1. BaAl2Te4 (P4/nbm): r2SCAN+rVV10 dimensionless Fröhlich parameter α (electrons) 0.80, large electron polaron binding energy 17.8 meV, average LO phonon energy 22 meV, static dielectric constant ε0 in the Fröhlich polaron model 9.3
2. SrCuPF (P4/nmm): r2SCAN heat of formation -2.0 eV per atom
3. YZn2Al6P8 (P3m1): r2SCAN heat of formation -0.7 eV per atom
4. defect chalcopyrite CdAl2S4 (I-4): r2SCAN+rVV10 heat of formation -1.2 eV per atom
5. Ho2MgNi2 (P4/mbm): r2SCAN (remark: 4f moments left out) magnetization M 0.0 μB per atom
6. HfWTc2 (Fm-3m): r2SCAN volume 16 A^3/atom
7. Ho5Ru2Cu3 (R-3m): r2SCAN volume 20 A^3/atom
8. CuSbTe2 (P3m1): HSE06 volume 28 A^3/atom
9. beta-MgMoO4 (C2/m): HSE06 calculated bandgap energy 5.2 eV; vs lab value: band gap 4.97 eV (single crystal, optical absorption edge)
10. VMnCo3Sn (P3m1): r2SCAN heat of formation -0.1 eV per atom
11. RbKSiF6 (F-43m): r2SCAN volume 16 A^3/atom
12. Sc2Sn7 (I-4m2): PBEsol ρ 6.96 g/cm3, D(EF) 0.46 per eV per atom